Calculated properties

1. Cs2CdI4 in P21/m: DFT-PBE volume 54.2 A^3/atom; vs experimental value: volume = 48.51 Å³/atom (diffraction)
2. calcium monoselenide in P63/mmc: HSE06 under pressure (with r²SCAN's cells and pressures) HSE06 minimum direct gap deformation potential dE_g^dir/d ln V 0.81 eV
3. β-trisilicon tetranitride in P63/m: DFT-r2SCAN modulus of rigidity (G) 131 GPa, modulus of elasticity 336 GPa; vs experimental value: shear modulus = 120 GPa (β, ceramic, sintered with 2 wt% Al2O3 and 6 wt% Y2O3, over 99.5% dense), Young's modulus = 310 GPa (ceramic, hot-pressed, >95% Si3N4)
4. GaK3O6Sc2 in C2/m: DFT-r2SCAN volume 13.1 A^3/atom
5. Ag3NbSe4 in P-43m: DFT-PBE volume 30.6 A^3/atom
6. O2P in Cm, compare: mixture: BEEF-vdW against the same mixture (remark: relaxed again to a c axis 7% longer than its try's) reaction energy for formation from competing phases with the BEEF-vdW functional 4 meV atom⁻¹
7. HfMnSi in P-62m: DFT-r2SCAN computed band gap 0.00 eV
8. B6MgNb2 in P6/mmm: DFT-r2SCAN formation energy per atom -0.60 eV/atom
9. AgGaSiTe4 in I-4: DFT-r2SCAN magnetic moment per atom 0.00 Bohr magnetons per atom
10. potassium fluoroboratoberyllate in R32: PBEsol, fully quasi-harmonic PBEsol orientation-averaged coefficient of linear thermal expansion α at 300 K in the full quasiharmonic approximation 24.5 10⁻⁶/K
11. chalcopyrite lithium gallium ditelluride: r²SCAN+D4 volume 29.6 A^3/atom
12. F7Fe2Tl in Pmc21: r²SCAN+U density 5.23 g/cm3, energy relative to the most stable decomposition products 0 meV atom⁻¹
13. Br3CsV in P63/mmc: r²SCAN+U+rVV10 maximum local moment m_max 2.54 μB, magnetization 0.00 T, energy change from FM to the most stable non-FM ordering -90 meV per magnetic atom; vs experimental value: ordered moment = 1.87 μB (for V, neutron diffraction)
14. barium rhodate in Pnma: DFT-PBE magnetic moment per atom 0.00 Bohr magnetons per atom
15. LiSr2Be2N3 in C2/c: r²SCAN+rVV10 computed band gap 1.69 eV
16. C6Cs2N6ReSc in Fm-3m, NM calculation: DFT-r2SCAN volume 19.5 A^3/atom
17. Y3Co2Si3 in Cmcm, no spin: DFT-r2SCAN density 5.38 g/cm3, crystal binding energy relative to isolated atoms 5.18 eV/atom, electronic DOS g(EF) 0.62 per eV per atom
18. La3Si2 in P4/mbm: DFT-r2SCAN formation energy per atom -0.70 eV/atom
19. Ge2MgNd2 in P4/mbm: DFT-PBE volume 24.6 A^3/atom
20. rhombohedral lanthanum nickel manganese oxide in R-3: DFT-r2SCAN computed lowest direct bandgap 2.18 eV
21. Cl6RbSc2 in Fd-3m, NM calculation: DFT-r2SCAN formation energy per atom -2.25 eV/atom
22. As2Ca3Li3Sb in P-62m: DFT-r2SCAN formation energy per atom -1.19 eV/atom
23. Eu2PI in R-3m: DFT-r2SCAN density 6.01 g/cm3, energy relative to the most stable decomposition products -68 meV atom⁻¹, crystal binding energy relative to isolated atoms 3.91 eV/atom, electronic DOS g(EF) 0.37 per eV per atom
24. Cl5CoFTe in P1: r²SCAN+U density 3.04 g/cm3, energy relative to the most stable decomposition products 74 meV atom⁻¹
25. tantalum digermanide in I4/mmm: DFT-r2SCAN formation energy per atom -0.15 eV/atom
26. BeLuSi in P63/mmc: DFT-r2SCAN K0 103 GPa
27. CsCuSe4 in P21: DFT-r2SCAN (remark: the crystal is unstable) exothermicity of the O2 uptake reaction 2.84 eV per molecule
28. TlTaS3 in Pnma: DFT-HSE06 computed lowest direct bandgap 0.94 eV; vs experimental value: band gap = 0.78 eV (chain structure of edge-sharing double octahedra, powder, optical measurement)
29. AgMnInTe3 in Cm: DFT-r2SCAN maximum local moment m_max 4.34 μB, magnetization 0.00 T, energy change from FM to the most stable non-FM ordering -31 meV per magnetic atom
30. LiMgNbO4V in Pnma: DFT-r2SCAN formation energy per atom -2.56 eV/atom
31. Co2PtS3 in P63/mcm: r²SCAN+rVV10 volume 14.3 A^3/atom
32. Au4La3RhZn in Amm2: DFT-r2SCAN density 10.63 g/cm3, energy relative to the most stable decomposition products 10 meV atom⁻¹, crystal binding energy relative to isolated atoms 4.41 eV/atom, electronic DOS g(EF) 0.62 per eV per atom